{"compound": "orthorhombic Cs2Pb2I2Cl3Br", "space_group": "Amm2", "method": "hybrid DFT (HSE06)", "lattice parameter a [Å]": 6.429, "b lattice parameter [Å]": 11.44, "c [Å]": 11.13, "ρ [g/cm3]": 4.544, "mean NN distance [Å]": 3.143, "shortest Br–X distance (X in the first shell) [Å]": 3.031}
{"compound": "tetragonal ordered Mg0.5Hg0.5S", "space_group": "P-4m2", "method": "DFT-PBEsol", "lattice parameter a [Å]": 4.113, "c [Å]": 5.653, "ρ [g/cm3]": 5.018, "mean NN distance [Å]": 2.472, "shortest Mg–X distance (X in the first shell) [Å]": 2.447, "longest Mg bond length in the first coordination shell [Å]": 2.447}
{"compound": "2H-YCuO2", "system": "uniaxial strain ε = -0.8% along [0001]", "observed": "unstrained YCuO2 (P63/mmc): a = 3.522, c = 11.42 Å (powder)", "method": "DFT (r2SCAN)", "lattice parameter a [Å]": 3.543, "c [Å]": 11.24, "ρ [g/cm3]": 5.013, "mean NN distance [Å]": 1.921, "shortest Cu–X distance (X in the first shell) [Å]": 1.801, "longest Cu bond length in the first coordination shell [Å]": 1.801}
{"compound": "WC-type NbN", "space_group": "P-6m2", "observed": "a = 2.95 Å (WC type, Nb-rich limit of homogeneity range); NbN (B1 (NaCl), Fm-3m): density 8.43 g/cm³", "method": "DFT (r2SCAN)", "lattice parameter a [Å]": 2.953, "c [Å]": 2.877, "ρ [g/cm3]": 8.173, "mean NN distance [Å]": 2.230, "mean nearest-neighbour (NN) distance of nitrogen for a coordination number of 6 [Å]": 2.231}
{"compound": "rhombohedral KNa2Au3SbP", "space_group": "R3m", "method": "DFT (r2SCAN)", "lattice parameter a [Å]": 5.866, "c [Å]": 20.06, "ρ [g/cm3]": 6.907, "mean NN distance [Å]": 2.761}
{"compound": "rhombohedral Hg2Zn3S2Te3", "space_group": "R3m", "system": "biaxially strained by +0.5% in the (10-10) plane", "method": "DFT (r2SCAN)", "lattice parameter a [Å]": 4.248, "c [Å]": 52.62, "ρ [g/cm3]": 6.294, "mean NN distance [Å]": 2.508, "shortest Te–X distance (X in the first shell) [Å]": 2.628, "longest Te bond length in the first coordination shell [Å]": 2.813}
{"compound": "triclinic SO2", "space_group": "P1", "system": "under 1 GPa", "observed": "SO2 (phase not stated) at ambient pressure: density 1.9 g/cm³", "method": "HSE06+D3", "lattice parameter a [Å]": 3.886, "b lattice parameter [Å]": 4.851, "c [Å]": 5.967, "ρ [g/cm3]": 2.037, "mean NN distance [Å]": 1.422, "shortest S–X distance (X in the first shell) [Å]": 1.420}
{"compound": "orthorhombic SiHF3", "space_group": "Cmc21", "system": "under 6 GPa", "method": "HSE06+D3", "lattice parameter a [Å]": 5.285, "b lattice parameter [Å]": 5.390, "c [Å]": 7.539, "ρ [g/cm3]": 2.663, "mean NN distance [Å]": 1.523, "shortest H–X distance (X in the first shell) [Å]": 1.441}